formula	space group	case	observed	theory	remark	result
ZnBe3Te4	I-42m	-	-	G₀W₀@r2SCAN (with r2SCAN's spin-orbit coupling added)	-	calculated lowest direct G₀W₀ quasiparticle gap including SOC 2.89 eV; calculated offset of the smallest direct gap above the band gap in G0W0 with SOC 0.00 eV
V2B	I4/mcm	-	-	DFT-r2SCAN	-	bulk modulus B0 255 GPa
Al4SnO7	Pmn21	-	-	DFT-HSE06	-	calculated direct band gap 5.08 eV; calculated band gap including spin-orbit coupling 4.65 eV
Nb6Sn5	Immm	(001) facet	-	DFT-r2SCAN	-	specific surface energy 1.63 J m⁻²
Fe3B2	P4/mbm	(201) facet	-	DFT-r2SCAN	-	work function 5.01 eV
Ti3VGa2N2	P3m1	-	-	DFT-r2SCAN	-	volumetric mass density 5.97 g/cm3; energy relative to competing phases 24 meV per atom; cohesive energy 5.46 eV/atom; total density of states (TDOS) at EF 0.38 per eV per atom
P4N4F8	P2_1/c	-	-	DFT-HSE06	-	calculated direct band gap 7.37 eV
CaSnO3	R-3	-	-	DFT-r2SCAN	-	mean linear thermal expansion coefficient at 300 K within the full quasi-harmonic approximation (r2SCAN) 7.0 ppm/K; absolute ratio of negative- to positive-Grüneisen mode contributions to thermal expansion at 300 K, calculated with r²SCAN 1 %; minimum principal CTE α_min at 300 K (r2SCAN) 5.5 ppm/K; largest principal thermal expansion coefficient at 300 K calculated with r2SCAN 9.5 ppm/K
LiAsTeO6	R3	-	-	DFT-r2SCAN	-	formation energy -1.26 eV/atom
Li2Mo3S4	P1	light: 405, lifetime: 1, gap: G0W0, bands: semilocal	-	a photovoltaic cell's simulation (drift-diffusion, with G0W0's gap and AMSET on r2SCAN's bands)	-	monochromatic cell efficiency η at 405 nm 42.2 %; open-circuit voltage (VOC) at a laser wavelength of 405 nm 1.48 V; short-circuit current per unit incident power under 405 nm laser illumination 327 mA/W; FF (laser, λ = 405 nm) 87 %
sillenite-type Bi12TiO20	-	-	volume = 16.09 Å³/atom (293 K, diffraction)	DFT-r2SCAN	-	volume 16.2 Å³ per atom
DyZnGa	P6_3/mmc	-	-	DFT-r2SCAN	4f moments left out	net magnetic moment μ 0.00 μB per atom
Zn5Se4S	I-4	-	-	r2SCAN+rVV10	-	volumetric mass density 5.15 g/cm3; energy relative to competing phases 3 meV per atom; cohesive energy 3.08 eV/atom
Ti8N5	P-4m2	(201) facet	-	DFT-r2SCAN	-	specific surface energy 2.22 J m⁻²
wurtzite ZnTe	P63mc	-	-	the RPA on a second structure type (on r2SCAN's orbitals)	-	ΔE_RPA (rock salt − this phase) 328 meV per atom
Mg2GaSbN4	Pmn2_1	-	-	AFQMC on cohesion (against r2SCAN)	-	AFQMC correction to the cohesive energy 0.04 eV/atom
MnCoAl2	Fm-3m	NM calculation	-	DFT-r2SCAN	-	volumetric mass density 5.96 g/cm3; cohesive energy 3.94 eV/atom; total density of states (TDOS) at EF 1.647 per eV per atom
aluminum metaphosphate	Cc	-	-	DFT-HSE06	-	calculated direct band gap 8.08 eV
Cu2Ga2TeS3	C2	-	-	DFT-HSE06	-	calculated direct band gap 1.81 eV; calculated band gap including spin-orbit coupling 1.77 eV
YIr2P	I4_1/amd	-	-	DFT-r2SCAN	-	net magnetic moment μ 0.00 μB per atom
VCrGeC	P-3m1	-	-	DFT-PBEsol	-	shear modulus μ 103 GPa; Young's modulus (Y) 267 GPa
CsSmMnSe3	Cmcm	-	-	r2SCAN+rVV10	4f moments left out	largest atom-resolved magnetic moment 4.14 μB; μ_0M_s 0.00 T; lowest energy among non-FM spin configurations, referenced to FM -63 meV per magnetic atom
Mn6Co5Ge	Pmmm	-	-	DFT-r2SCAN	-	calculated Eg 0.00 eV
K2Ti2O5	C2/m	(001) surface	-	DFT-r2SCAN	-	specific surface energy 0.37 J m⁻²